BeAs [#11] by r2SCAN → average volume per atom 16.4 A^3/atom
NiCr2Se2S2 [C2/m] by r2SCAN → magnetic moment per atom 0.00 Bohr magnetons per atom
SbAsO4 [#62] by HSE06 → calculated band gap 4.63 eV
Lu2Mn3Al [R-3m] by r2SCAN → calculated density 7.91 g cm⁻³, energy above the convex hull of competing phases -5 meV atom⁻¹, cohesive energy 3.91 eV/atom, total density of states (TDOS) at E_F 0.83 per eV per atom
Ta2BaLi2O7 [#139] by r2SCAN → energy separation between the highest and second-highest valence bands at the VBM k-point 0.10 eV, smallest splitting between the lowest and next conduction bands near the conduction band minimum 0.07 eV, minimum splitting between the top two valence bands near the VBM 0.00 eV
Mg2CaP2 [#164] by G0W0 from r²SCAN, before the exciton → calculated G0W0 band gap without excitonic effects 2.64 eV
Ruddlesden-Popper SnBa2O4 [#139] by HSE06 → calculated minimum vertical gap between the valence and conduction bands 4.82 eV
BaTaNbO6 [Pc] by r²SCANh → magnetic moment per atom 0.00 Bohr magnetons per atom
ZnNaP [#198] by HSE06 → calculated minimum vertical gap between the valence and conduction bands 2.31 eV
Rb2Zn3S4 [C222], temperature: 300 by Boltzmann equation in PET-MAD, on a structure that the potential relaxed and DFT didn't → mean LTC at 300 K (phonon Boltzmann equation, machine-learned force field) 1.25 W m-1 K-1, κ_L along the highest-κ_L direction (BTE, MLIP, 300 K) 1.48 W m-1 K-1, lattice contribution to the thermal conductivity at 300 K, minimized over direction (Boltzmann equation, ML interatomic potential) 0.87 W m-1 K-1, anisotropy factor κ_lat(max)/κ_lat(min) at T = 300 K from the BTE with MLIP force constants 1.70, direction-averaged LTC in the isotopically pure limit at 300 K (MLP-based phonon BTE) 1.26 W m-1 K-1, mean relative phonon linewidth at 300 K (BTE, machine-learning potential) 4.0 %
AgNdTe2 [#18], temperature: 300 by r2SCAN → lattice thermal conductivity along the most conductive direction at 300 K (BTE, r2SCAN) 0.65 W m-1 K-1, isotropic average of the lattice thermal conductivity tensor at 300 K without isotopic disorder (phonon Boltzmann equation, r2SCAN meta-GGA) 0.64 W m-1 K-1, proportion of heat-carrying phonon scattering due to four-phonon interactions in an r2SCAN BTE calculation at 300 K 13 %, phonon mean free path at which the normalized cumulative κ_L reaches 0.5 (BTE with r2SCAN, T = 300 K) 30.0 nm, κ_lat along the a axis at 300 K from the phonon Boltzmann equation in r2SCAN 0.63 W m-1 K-1, lattice thermal conductivity along the b axis at 300 K (BTE, r2SCAN) 0.65 W m-1 K-1
PbPdCa [#189] by r²SCAN, from the optical spectrum → plasma frequency of the conduction electrons 3.69 eV
1T-TiSe2 by r2SCAN → calculated density 4.93 g cm⁻³, energy above the convex hull of competing phases -47 meV atom⁻¹, cohesive energy 4.54 eV/atom, total density of states (TDOS) at E_F 0.15 per eV per atom; vs experiment: density = 5.26 g/cm³ (hexagonal), cohesive energy = 4.49 eV per atom (heats of formation)
CsB3O5 [#19] by r2SCAN → average volume per atom 13.7 A^3/atom; vs experiment: volume = 13.49 Å³/atom (diffraction)
LaRuOsGe2 [I-4m2] by r²SCAN+rVV10 → average volume per atom 18.6 A^3/atom
BiPbRhBa [#63] by r²SCAN+rVV10 → magnetic moment per atom 0.00 Bohr magnetons per atom
Hg5SbTe4 [#160], non-spin-polarized by r²SCAN+rVV10 → average volume per atom 34.4 A^3/atom
PtRb2H3At3 [#157] by r²SCAN+rVV10 → calculated density 5.96 g cm⁻³, energy above the convex hull of competing phases 35 meV atom⁻¹
ErAu4 [I4/m] by r2SCAN → average volume per atom 18.8 A^3/atom
SiH [#62] by HSE06 → calculated band gap 2.09 eV
CdPtRb2 [#164] by r2SCAN → magnetic moment per atom 0.00 Bohr magnetons per atom
Na2O2 [#71] by r²SCAN+rVV10 (remark: without LO-TO splitting) → ω_max(Γ) 858 cm^-1; vs experiment: Na2O2 (P-62m): highest zone-centre phonon = 794 cm⁻¹ (powder, Raman)
BaPd2As2 [P4/mmm] by phonons alone in r²SCAN, at 300 K → electron λ_mfp (300 K, r2SCAN) 9.3 nm
Nb4ErC5 [#12] by isotropic Eliashberg theory in r²SCAN → T_c (isotropic Migdal–Eliashberg) 15.1 K